We ran DFT (PBEsol) on orthorhombic ZnCd₃S₃Se (Pmm2) and found that its cell volume per atom is 24.1 Å³ per atom. When tetragonal CoGdSi₃ (I4mm) is calculated with r2SCAN meta-GGA, the cell volume per atom is 15.6 Å³ per atom. When rhombohedral CaSrNF (R3m) is calculated with DFT (PBEsol), the cell volume per atom is 16.7 Å³ per atom. We ran r²SCAN+D3(BJ) on monoclinic ZrHf₂Se₆ (C2/m) and found that its cell volume per atom is 25.2 Å³ per atom. When rhombohedral TiSrO₃ (R3̄) is calculated with PET-OMat-S (machine-learned potential), the cell volume per atom is 13.6 Å³ per atom. Experimentally, TiSrO3 (Pm-3m) has a volume of 11.91 Å³/atom (diffraction). When monoclinic Ni₂Nb₃TaSi₄ (Cm) is calculated with MACE-MPA-0 (machine-learned potential), the cell volume per atom is 14.1 Å³ per atom. We ran Stillinger-Weber (force field) on Zn7S3TeSe3 (Cm) and found that its cell volume per atom is 22.5 Å³ per atom. When Fe3Pd4Ni (I4/mmm) is calculated with SevenNet-l3i5 (machine-learned potential), the cell volume per atom is 13.7 Å³ per atom. When trigonal CdYCsBr₆ (P312) is calculated with r2SCAN meta-GGA, the cell volume per atom is 41.1 Å³ per atom. We ran r2SCAN meta-GGA on monoclinic ordered Hf₀.₅Ti₀.₅Se₂ (Pc) and found that its cell volume per atom is 21.7 Å³ per atom. When hexagonal Sc₈Te (P6̄2m) is calculated with DFT (PBEsol), the cell volume per atom is 23.4 Å³ per atom. When FeCu2Ga3 (P4/mmm) is calculated with DFT (PBEsol), the cell volume per atom is 12.6 Å³ per atom. When monoclinic Hf₂N₂O (C2/m) is calculated with r2SCAN meta-GGA, the cell volume per atom is 11.7 Å³ per atom. When monoclinic NiPdGe₂ (P2₁/m) is calculated with DFT (PBEsol), the cell volume per atom is 14.5 Å³ per atom. When Y2FeGa6 (Fm-3m) is calculated with PET-OMat-S (machine-learned potential), the cell volume per atom is 18.5 Å³ per atom. We ran HSE06 hybrid DFT on rhombohedral Zn₃Mg₂Se₄Te (R3m) and found that its cell volume per atom is 25.7 Å³ per atom. We ran r²SCANh on Ca3Mg6SbP2As3 (P31m) and found that its cell volume per atom is 23.5 Å³ per atom. When monoclinic NbScO₄ (C2/c) is calculated with HSE06 hybrid DFT, the cell volume per atom is 10.9 Å³ per atom. We ran MACE-MPA-0 (machine-learned potential) on SrLaVO4 (Cmcm) and found that its cell volume per atom is 13.9 Å³ per atom. When Zn3NiO4 (Cmmm) is calculated with rigid-ion Morse (force field) (remark: not the ground state), the cell volume per atom is 9.1 Å³ per atom. When monoclinic Cr₂Mg₂O₇ (C2/m) is calculated with r²SCAN+rVV10, the cell volume per atom is 11.6 Å³ per atom. When tetragonal NiPd₄ (I4/mmm) is calculated with vdW-DF-cx, the cell volume per atom is 13.9 Å³ per atom. When orthorhombic Ir₈La₂Ca₂As₅P₃ (Imm2) is calculated with DFT (PBEsol), the cell volume per atom is 18.2 Å³ per atom. We ran HSE06 hybrid DFT on TiNiAl6 (C2) and found that its cell volume per atom is 14.9 Å³ per atom.